First-principles data

| compound | space group | measured | theory | theoretical minimum direct energy gap [eV] |
|---|---|---|---|---|
| barium cuprate (BaCuO2) | #62 | - | PBEsol | 0.48 |
| tantalum(V) oxide (Ta2O5) | #12 | Ta2O5 (Amm2): band gap = 4.0 eV (powder, diffuse reflectance) | r2SCAN | 3.62 |